* ordered Sn0.5Ge0.5Te in Cm, No. 8: PET-MAD-S 1.6 (machine-learned potential) volume 31 Å^3/atom
* MoO3 in Pm-3m: revPBE volume 14 Å^3/atom; vs experiment: MoO3 (Pnma): volume = 12.69 Å³/atom (diffraction)
* CuAgGa2O4 in P3m1, No. 156, superlattice with 1/1 periodicity: DFT-LDA volume 12 Å^3/atom
* Cd4TeSSe2 in P3m1, 1 + 1 superlattice: r2SCAN meta-GGA volume 30 Å^3/atom
* CaAlIn in Imma, No. 74, superlattice with 1/1 periodicity: r2SCAN meta-GGA volume 24 Å^3/atom
* YTiC4 in Pmmm, No. 47: DFT (PBE) volume 10 Å^3/atom
* HfSn3Se8 in R-3m: r2SCAN meta-GGA volume 27 Å^3/atom
* BaSrPt2As2 in P-3m1, No. 164, superlattice with 1/1 periodicity: DFT-LDA volume 24 Å^3/atom
* TaNbSb4 in P2/c, 2 + 2 superlattice: WC volume 23 Å^3/atom
* rock-salt AlP in Fm-3m: PET-OMAD-S (machine-learned potential) volume 16 Å^3/atom
* ScTlSeS in P21/m, No. 11, superlattice with 2/2 periodicity: PET-OMat-S (machine-learned potential) volume 25 Å^3/atom
* SnGeSeS in Pm, No. 6, superlattice with 3/3 periodicity: DFT (PBEsol) volume 23 Å^3/atom
* Ta2NbN3 in P-6, No. 174: DFT (PBEsol) volume 11 Å^3/atom
* MgSn2I3Br3 in P-31m, 2 + 2 superlattice: DFT-LDA volume 33 Å^3/atom
* Ag2Li4BiSb in P4/mmm, No. 123, superlattice with 1/1 periodicity: r2SCAN+D3(BJ) (remark: doubtful: the cells may differ in a second way, such as a distortion that only some of them made, so their differences needn't come from the stated change) volume 18 Å^3/atom
* antiperovskite Mn3GaC: PET-OMat-S (machine-learned potential) volume 11 Å^3/atom; vs experiment: volume = 11.83 Å³/atom (diffraction)